| Formula | Space group | System | lab value | Method | Remark | Result |
|---|---|---|---|---|---|---|
| K2GeF6 | Fm-3m | - | K2GeF6 (P-3m1): volume 14.13 Å³/atom (diffraction) | r2SCAN+D3(BJ) | - | volume 14.7 Å³ per atom |
| Pb4Mg2S5Se | Pmm2, No. 25 | - | - | hybrid DFT (HSE06) | - | computed widest gap near the Fermi level 1.085 eV; computed gap between filled and empty levels 1.085 eV |
| K2SBr3Cl3 | Fmm2 | - | - | DFT (PBEsol) | - | volume 27.3 Å³ per atom |
| Ga8In2P5Sb5 | Cm, No. 8 | Sn on the In site (Sn_In) (next to 2 P and 2 Sb), 1 in 4 | - | DFT (r2SCAN) | - | lattice constant a 34.16 Å; lattice constant b 4.183 Å; lattice constant c 7.206 Å; mean distance from the doped site to its 4 nearest neighbours 2.722 Å; change in volume per atom 0.574 % |
| PdCoLa2C | P4/mmm, No. 123 | neutral Pd antisite on the Co site (Pd_Co), 30-atom cell, from the pure elements | - | DFT (PBEsol) | - | defect formation energy -0.10 eV |
| CuRhTi6 (100) surface | I4/mmm, No. 139 | 4.3 Å film | - | DFT-LDA | doubtful: it includes the strain energy of another functional's geometry | surface energy 2.19 J/m² |
| AlAuS2 (110) surface | P2/c, No. 13 | 9.4 Å film | - | optPBE-vdW | - | ionization potential 5.99 eV |
| Al4Ni5Zr (110) surface | P4/mmm, No. 123 | 8.2 Å film | - | DFT-LDA | - | computed band gap 0.00 eV |
| Fe3Rh4Cu | P4/mmm | Ni substituting for Cu, 1 in 4 | - | N12 | - | density of states within about 0.4 eV of the Fermi level 1.148 states/eV per atom; spin polarisation near the Fermi level -9.02 %; net spin moment of the cell 50.84 μB; largest spin moment on one atom 2.973 μB |
| SiP | R-3m, No. 166 | - | SiP (Cmc21): density 2.4 g/cm³ (powder) | HSE06+D3 | - | lattice constant a 3.511 Å; lattice constant c 23.05 Å; density 2.391 g/cm³; mean distance to the nearest neighbour 2.254 Å; mean spacing of the layers 7.684 Å |
| Ni3PtCa2 | R-3m, No. 166 | Ba on the Ca site (Ba_Ca), 1 in 8 | - | DFT (PBEsol) | - | substitution energy 1.04 eV |
| AgSrF4 | I4/mcm, No. 140 | - | - | SevenNet-l3i5 (machine-learned potential) | - | elastic constant C44 21.62 GPa; highest zone-centre vibration of the computed cell 391.1 cm⁻¹; Poisson's ratio (Hill average) 0.327; longitudinal speed of sound in a polycrystal 4.230 km/s; transverse speed of sound in a polycrystal 2.147 km/s; elastic Debye temperature 283.8 K |